compound  space group  system  lab value  theory  remark  result
CdZnTe2  R3m  -  -  PET-OMat-S (machine-learned potential)  -  Hill shear modulus 16.21 GPa; polycrystalline Young's modulus (Hill) 42.48 GPa; elastic stiffness coefficient c11 60.67 GPa; elastic stiffness coefficient c12 25.90 GPa; elastic stiffness coefficient c13 22.56 GPa; elastic stiffness coefficient c33 72.61 GPa
trigonal ordered Ga0.625In0.375N  #156  -  -  PET-OMat-S (machine-learned potential)  -  Hill shear modulus 79.77 GPa; polycrystalline Young's modulus (Hill) 201.6 GPa; elastic stiffness coefficient c11 252.0 GPa; elastic stiffness coefficient c12 88.50 GPa; elastic stiffness coefficient c13 75.74 GPa; elastic stiffness coefficient c33 299.0 GPa
tetragonal ordered ZnS0.25Se0.25Te0.5  #123  -  -  SevenNet-l3i5 (machine-learned potential)  -  Hill shear modulus 24.83 GPa; polycrystalline Young's modulus (Hill) 65.09 GPa; elastic stiffness coefficient c11 98.01 GPa; elastic stiffness coefficient c12 43.20 GPa; elastic stiffness coefficient c13 42.10 GPa; elastic stiffness coefficient c33 71.87 GPa
tetragonal CNNbZr  #123  -  -  PET-OMAD-S (machine-learned potential)  -  Hill shear modulus 149.7 GPa; polycrystalline Young's modulus (Hill) 376.2 GPa; elastic stiffness coefficient c11 430.8 GPa; elastic stiffness coefficient c12 210.9 GPa; elastic stiffness coefficient c13 106.5 GPa; elastic stiffness coefficient c33 608.8 GPa
Ba2SrTi3O9  Amm2  -  -  rigid-ion Morse (force field)  doubtful  Hill shear modulus 89.34 GPa; polycrystalline Young's modulus (Hill) 226.9 GPa; Poisson's ratio from the Hill-averaged bulk and shear moduli 0.270; longitudinal wave velocity of the polycrystalline aggregate 7.040 km/s; transverse sound velocity v_t of the polycrystalline aggregate 3.952 km/s; Debye temperature Θ_D from the average sound velocity 563.0 K
W3CoGe2Si6  C2/m  -  -  SevenNet-l3i5 (machine-learned potential)  -  Hill shear modulus 82.38 GPa; polycrystalline Young's modulus (Hill) 219.7 GPa; Poisson's ratio from the Hill-averaged bulk and shear moduli 0.334; longitudinal wave velocity of the polycrystalline aggregate 5.958 km/s; transverse sound velocity v_t of the polycrystalline aggregate 2.977 km/s; Debye temperature Θ_D from the average sound velocity 414.9 K
cubic TiZn  #221  on the lattice of ZnLi  -  GGA-PBEsol  doubtful  Hill shear modulus 63.88 GPa; polycrystalline Young's modulus (Hill) 170.3 GPa; elastic stiffness coefficient c11 197.4 GPa; Poisson's ratio from the Hill-averaged bulk and shear moduli 0.333
Ba2SrZr3O9  P4/mmm  -  -  MACE-MPA-0 (machine-learned potential)  -  Hill shear modulus 85.52 GPa; polycrystalline Young's modulus (Hill) 216.0 GPa; elastic stiffness coefficient c11 294.2 GPa; elastic stiffness coefficient c12 81.63 GPa; elastic stiffness coefficient c13 80.17 GPa; elastic stiffness coefficient c33 293.1 GPa
monoclinic ordered SnS0.25Se0.25Te0.5  #10  -  -  MACE-MPA-0 (machine-learned potential)  -  Hill shear modulus 20.28 GPa; polycrystalline Young's modulus (Hill) 52.62 GPa
rhombohedral MnO6SnTi2  #146  -  -  PET-OMat-S (machine-learned potential)  -  Hill shear modulus 31.04 GPa; polycrystalline Young's modulus (Hill) 85.51 GPa; elastic stiffness coefficient c11 239.1 GPa; elastic stiffness coefficient c12 104.3 GPa; elastic stiffness coefficient c13 60.06 GPa; elastic stiffness coefficient c33 157.6 GPa
orthorhombic Al8BaEu  #65  -  -  MACE-MPA-0 (machine-learned potential)  -  Hill shear modulus 28.41 GPa; polycrystalline Young's modulus (Hill) 72.90 GPa
HfTaCSi  R3m  -  -  SevenNet-0 (machine-learned potential)  -  Hill shear modulus 69.34 GPa; polycrystalline Young's modulus (Hill) 183.6 GPa; elastic stiffness coefficient c11 259.5 GPa; elastic stiffness coefficient c12 108.6 GPa; elastic stiffness coefficient c13 144.3 GPa; elastic stiffness coefficient c33 253.7 GPa
cubic germanium(II) telluride  -  -  GeTe (R3m): shear modulus = 20 GPa (resonant ultrasound spectroscopy at room temperature), Young's modulus = 50.9 GPa (resonant ultrasound spectroscopy at room temperature)  PET-OMat-S (machine-learned potential)  -  Hill shear modulus 28.86 GPa; polycrystalline Young's modulus (Hill) 68.22 GPa; relative total energy (R3m phase taken as zero) 24.14 meV atom⁻¹
tetragonal CoNiRu2Si8  #99  -  -  PET-OMat-S (machine-learned potential)  -  Hill shear modulus 44.17 GPa; polycrystalline Young's modulus (Hill) 121.0 GPa; elastic stiffness coefficient c11 186.0 GPa; elastic stiffness coefficient c12 123.0 GPa; elastic stiffness coefficient c13 144.3 GPa; elastic stiffness coefficient c33 211.1 GPa
cubic AuPt7  #225  -  -  EAM (force field)  -  Hill shear modulus 52.41 GPa; polycrystalline Young's modulus (Hill) 147.6 GPa; elastic stiffness coefficient c11 316.8 GPa; elastic stiffness coefficient c12 242.0 GPa; elastic stiffness coefficient c44 65.67 GPa
Ru2PbSi  P21  -  -  MACE-MPA-0 (machine-learned potential)  -  Hill shear modulus 53.60 GPa; polycrystalline Young's modulus (Hill) 143.1 GPa
cubic lead monoselenide (PbSe)  #225  at 4 GPa  PbSe (Fm-3m) at ambient pressure: C11 = 124 GPa (300 K); PbSe (clausthalite, Fm-3m) at ambient pressure: shear modulus = 25.9 GPa; PbSe (cubic, Fm-3m) at ambient pressure: C12 = 19 GPa; PbSe (rock salt, Fm-3m) at ambient pressure: Young's modulus = 65.2 GPa (ultrasonic sound velocity), C44 = 16.42 GPa (195.8 K)  r2SCAN meta-GGA  -  Hill shear modulus 33.54 GPa; polycrystalline Young's modulus (Hill) 86.50 GPa; elastic stiffness coefficient c11 172.7 GPa; elastic stiffness coefficient c12 16.45 GPa; elastic stiffness coefficient c44 17.47 GPa
zincblende Si0.5Ge0.5  -  -  -  AM05  -  Hill shear modulus 56.84 GPa; polycrystalline Young's modulus (Hill) 137.8 GPa; relative total energy (R-3m phase taken as zero) 6.74 meV atom⁻¹
ScInN2  P-3m1  -  -  PET-OMAD-S (machine-learned potential)  -  Hill shear modulus 117.7 GPa; polycrystalline Young's modulus (Hill) 291.8 GPa; elastic stiffness coefficient c11 363.9 GPa; elastic stiffness coefficient c12 105.8 GPa; elastic stiffness coefficient c13 96.51 GPa; elastic stiffness coefficient c33 356.7 GPa
cubic AlCo2Fe  #225  -  -  SevenNet-0 (machine-learned potential)  -  Hill shear modulus 61.26 GPa; polycrystalline Young's modulus (Hill) 165.5 GPa; elastic stiffness coefficient c11 228.8 GPa; elastic stiffness coefficient c12 163.4 GPa; elastic stiffness coefficient c44 93.12 GPa; Poisson's ratio from the Hill-averaged bulk and shear moduli 0.351
tetragonal cadmium tin diarsenide (CdSnAs2)  #115  -  CdSnAs2 (I-42d): Young's modulus = 75.3 GPa  GGA-PBEsol  -  Hill shear modulus 20.96 GPa; polycrystalline Young's modulus (Hill) 55.77 GPa; relative total energy (I-42d phase taken as zero) 23.23 meV atom⁻¹
GePbCSn  Pmm2  -  -  PET-MAD-S 1.6 (machine-learned potential)  doubtful: it relaxed to a cell whose proportions differ from the given one's by over 8%  Hill shear modulus 21.55 GPa; polycrystalline Young's modulus (Hill) 58.33 GPa; Poisson's ratio from the Hill-averaged bulk and shear moduli 0.354; longitudinal wave velocity of the polycrystalline aggregate 3.612 km/s; transverse sound velocity v_t of the polycrystalline aggregate 1.719 km/s; Debye temperature Θ_D from the average sound velocity 201.3 K
antifluorite K2Se  Fm-3m  -  -  GGA-PBEsol  -  Hill shear modulus 8.75 GPa; polycrystalline Young's modulus (Hill) 22.50 GPa; elastic stiffness coefficient c11 30.81 GPa; elastic stiffness coefficient c12 10.80 GPa; elastic stiffness coefficient c44 8.00 GPa
TiMoCoPt  F-43m  -  -  EAM (force field)  not the ground state  Hill shear modulus 40.62 GPa; polycrystalline Young's modulus (Hill) 112.7 GPa; elastic stiffness coefficient c11 187.4 GPa; elastic stiffness coefficient c12 156.9 GPa; elastic stiffness coefficient c44 76.46 GPa; Poisson's ratio from the Hill-averaged bulk and shear moduli 0.388
rhombohedral Ge2NbSb  #160  -  -  PET-OMat-S (machine-learned potential)  doubtful: it relaxed to a cell whose proportions differ from the given one's by over 8%  Hill shear modulus 22.55 GPa; polycrystalline Young's modulus (Hill) 60.67 GPa; elastic stiffness coefficient c11 102.8 GPa; elastic stiffness coefficient c12 55.05 GPa; elastic stiffness coefficient c13 50.07 GPa; elastic stiffness coefficient c33 79.33 GPa
cubic FeO6SSr2  #225  -  -  PET-OMat-S (machine-learned potential)  -  Hill shear modulus 62.71 GPa; polycrystalline Young's modulus (Hill) 163.1 GPa; elastic stiffness coefficient c11 189.0 GPa; elastic stiffness coefficient c12 109.5 GPa; elastic stiffness coefficient c44 85.12 GPa
monoclinic ordered WGe0.8Si1.2  #8  -  -  MACE-MPA-0 (machine-learned potential)  -  Hill shear modulus 169.1 GPa; polycrystalline Young's modulus (Hill) 413.6 GPa
tetragonal Ge2PbSi  #115  on the lattice of SnSiGe2  -  GGA-PBEsol  -  Hill shear modulus 29.37 GPa; polycrystalline Young's modulus (Hill) 77.33 GPa; elastic stiffness coefficient c11 114.3 GPa; elastic stiffness coefficient c12 42.69 GPa; elastic stiffness coefficient c13 55.54 GPa; elastic stiffness coefficient c33 96.16 GPa
monoclinic CoGePtSi  #6  -  -  SevenNet-l3i5 (machine-learned potential)  -  Hill shear modulus 41.92 GPa; polycrystalline Young's modulus (Hill) 115.3 GPa
CuPt-ordered Ga0.5Al0.5As  #160  -  -  PET-OMat-S+D3(BJ) (machine-learned potential)  -  Hill shear modulus 39.91 GPa; polycrystalline Young's modulus (Hill) 100.6 GPa; Poisson's ratio from the Hill-averaged bulk and shear moduli 0.260; estimated Vickers hardness (empirical correlation) 6.026 GPa; longitudinal wave velocity of the polycrystalline aggregate 5.243 km/s; transverse sound velocity v_t of the polycrystalline aggregate 2.986 km/s
InGaAl4Sb6  P3m1  -  -  PET-OMat-S (machine-learned potential)  -  Hill shear modulus 25.46 GPa; polycrystalline Young's modulus (Hill) 64.26 GPa; elastic stiffness coefficient c11 82.70 GPa; elastic stiffness coefficient c12 28.30 GPa; elastic stiffness coefficient c13 22.87 GPa; elastic stiffness coefficient c33 91.52 GPa
monoclinic ordered Hf0.5Ti0.5SeTe  #10  -  -  MACE-MPA-0 (machine-learned potential)  -  Hill shear modulus 10.95 GPa; polycrystalline Young's modulus (Hill) 24.76 GPa; Poisson's ratio from the Hill-averaged bulk and shear moduli 0.130; longitudinal wave velocity of the polycrystalline aggregate 2.034 km/s; transverse sound velocity v_t of the polycrystalline aggregate 1.327 km/s; Debye temperature Θ_D from the average sound velocity 141.8 K